Simulation summary

| crystal | space group | experiment | theory | result |
|---|---|---|---|---|
| Ti6RuBi2 | P-62m | - | r2SCAN | resistivity times mean free path along worst axis 52.9 ×10⁻¹⁶ Ω m² |
| CaCuLaTe3 | Cmcm | - | r2SCAN+rVV10 shifted to the HSE06 gap | calculated onset above band gap 0.57 eV; onset of direct absorption at 10 per μm 2.76 eV; direct absorption at 589 nm 4.7 per μm; efficiency of an ideal solar cell 0.5 μm thick by direct absorption 16.6 % |
| CoGe2Lu | Cmcm | - | r2SCAN | interband ε2 (3 eV) 13; interband ε2 (5 eV) 11 |
| Li3MgNi3O8 | P1 | - | r2SCAN+U | field gradient Vzz (Mg) -1.21 ×10²¹ V/m²; field gradient's asymmetry (Mg) 0.88; quadrupole coupling size (Mg) 5.82 MHz; highest NQR line (Mg) 1.57 MHz |
| PdPtAu2 | P4/mmm | - | r2SCAN | states at Fermi level with spin-orbit coupling 0.65 per eV per atom |
| BaN8OSi6 | Imm2 | - | r2SCAN | electrons per atom (filled shells, N 2p) 4.6; band centre from the valence band top (filled shells, N 2p) -3.46 eV |
| FeTaZn | R-3m | - | r2SCAN | field gradient Vzz (Fe) -3.74 ×10²¹ V/m²; field gradient's asymmetry (Fe) 0.54 |
| TaTe2 | Fmm2 | TaTe2 (C2/m): volume 26.32 Å³/atom (diffraction) | r2SCAN+rVV10 | volume 28 Å³/atom |
| Al3Ge3Y | R-3 | - | r2SCAN | nearest neighbours (Al–Ge) 2.51 Å; nearest neighbours (Y–Ge) 2.95 Å |
| HfNb4Mo5 | P4/mmm | - | r2SCAN | states at Fermi level with spin-orbit coupling 0.78 per eV per atom |
| Ba2Ga3Zn5 | P-4m2 | - | r2SCAN | permittivity at 633 nm (ε1) -4.7; permittivity at 633 nm (ε2) 23 |
| AuPd14Sb | Amm2 | - | r2SCAN | mean Bader charge (Pd) -0.04 e; mean Bader charge (Au) -0.24 e; mean Bader charge (Sb) 0.78 e |
| Al2(SO4)(OH)3Cl·6H2O | C2/c | - | r2SCAN+rVV10 | shear modulus 19.2 GPa; Young's modulus 50.6 GPa; Poisson ratio 0.32; density 2.02 g/cm³; hydrostatic bulk modulus 44.8 GPa; universal anisotropy index 1.2 |
| Cu3MoO5(SO4) | Pnma | - | r2SCAN shifted to the HSE06 gap | refractive index at long wavelengths 1.96; electronic permittivity 3.85; refractive index at 589 nm 2.02; birefringence at long wavelengths 0.051; birefringence at 589 nm 0.061; Abbe number 22 |
| silver antimony selenide | C2/c | - | r2SCAN | volume 25 Å³/atom |
| Ag3Ga5 | Pmm2 | - | r2SCAN | states at the Fermi level 0.31 per eV per atom |
| TlCuZrSe3 | Cmcm | - | HSE06 | calculated least direct gap 1.09 eV; calculated band gap with spin-orbit coupling 0.99 eV; calculated least direct gap with spin-orbit coupling 1.04 eV |
| PrMg2 | Fd-3m | - | r2SCAN | states at the Fermi level 0.91 per eV per atom |
| CoPTe | Pmn21 | - | r2SCAN | mean Bader basin volume (Co) 11.2 Å³; mean Bader basin volume (P) 17.6 Å³; mean Bader basin volume (Te) 22.4 Å³ |
| AcAl3Pd2 | P6/mmm | - | r2SCAN | colour CIELAB (L*) 80; colour CIELAB (a*) 1; colour CIELAB (b*) 7; colour CIELAB (C*) 7 |
| Pd3Sr3Zn | Cmcm | - | r2SCAN | bulk modulus 51 GPa |
| Au5O2Rb7 | Immm | - | r2SCAN | distance to the next valence band 0.07 eV |
| AlBa2O6Pa | Fm-3m | - | r2SCAN | energy of formation -3.5 eV/atom |
| La5FeZn2 | Pbam | - | r2SCAN | volume 29 Å³/atom |